Computed values

Within MACE-MPA-0 (machine-learned potential), MoMnB2 (I-4m2, No. 119) (remark: without LO-TO splitting) is found to have a maximum zone-center phonon frequency (no LO-TO splitting) of 723 cm-1.
NiPdSi2 (P4mm, No. 99) (at 3 GPa) was studied in PBEsol (remark: without LO-TO splitting), where its maximum zone-center phonon frequency (no LO-TO splitting) equals 401 cm-1.
ordered Cd0.5Zn0.5O (Pmc21, No. 26) (+0.75% biaxial strain in the (010) plane) was studied in PBEsol (remark: without LO-TO splitting), where its maximum zone-center phonon frequency (no LO-TO splitting) equals 519 cm-1.
SnCdLi2S4 (Pmn21, No. 31) (+3.6% biaxial strain in the (001) plane) was studied in PBEsol (remark: without LO-TO splitting), where its maximum zone-center phonon frequency (no LO-TO splitting) equals 371 cm-1.
monoclinic silver carbonate was studied in r2SCAN (remark: without LO-TO splitting), where its maximum zone-center phonon frequency (no LO-TO splitting) equals 1515 cm-1.
ordered Cd0.6Hg0.4S0.6Se0.4 (R3m, No. 160) (-1.5% biaxial strain in the (0001) plane, other dimensions held) was studied in Stillinger-Weber (force field) (remark: without LO-TO splitting), where its maximum zone-center phonon frequency (no LO-TO splitting) equals 377 cm-1.
Within PET-OMat-S (machine-learned potential), Al2Hf4CN (P-3m1, No. 164) (remark: without LO-TO splitting) is found to have a maximum zone-center phonon frequency (no LO-TO splitting) of 614 cm-1.
Within PET-OMAD-S+D3(BJ) (machine-learned potential), HgIn2S4 (P-42m) (remark: without LO-TO splitting) is found to have a maximum zone-center phonon frequency (no LO-TO splitting) of 322 cm-1.
ScMgTe2I (I-4m2, No. 119) was studied in PET-MAD-S 1.6 (machine-learned potential) (remark: without LO-TO splitting), where its maximum zone-center phonon frequency (no LO-TO splitting) equals 276 cm-1.
δ1-molybdenum mononitride (-3% biaxial strain in the (0001) plane) was studied in PET-OMat-S (machine-learned potential) (remark: without LO-TO splitting), where its maximum zone-center phonon frequency (no LO-TO splitting) equals 463 cm-1.
BiVO4 (P2/m) was studied in PBE (remark: without LO-TO splitting), where its maximum zone-center phonon frequency (no LO-TO splitting) equals 677 cm-1. Measurements on BiVO4 (C2/c) find a highest zone-centre phonon of 831 cm⁻¹ (295 K, Raman scattering).
Within PBEsol, ZrGeO4 (zirconium germanate) (Cmmm, No. 65) (+3% uniaxial strain along [100], other dimensions held) (remark: without LO-TO splitting) is found to have a maximum zone-center phonon frequency (no LO-TO splitting) of 754 cm-1. In the lab, unstrained ZrGeO4 (I41/a) shows a highest zone-centre phonon of 802 cm⁻¹ (powder, Raman spectroscopy).
PtCo (Pm-3m, No. 221) was studied in SevenNet-l3i5 (machine-learned potential) (remark: without LO-TO splitting), where its maximum zone-center phonon frequency (no LO-TO splitting) equals 196 cm-1.
Within LDA, Cu2Co (Fm-3m, No. 225) (remark: without LO-TO splitting) is found to have a maximum zone-center phonon frequency (no LO-TO splitting) of 269 cm-1.
Ga2CaP2 (P63/mmc, No. 194) (+0.8% biaxial strain in the (0001) plane) was studied in CHGNet 0.3.0 (machine-learned potential) (remark: without LO-TO splitting), where its maximum zone-center phonon frequency (no LO-TO splitting) equals 200 cm-1.
Cs3CuF5 (P4/mbm) was studied in MACE-MPA-0 (machine-learned potential) (remark: without LO-TO splitting), where its maximum zone-center phonon frequency (no LO-TO splitting) equals 476 cm-1.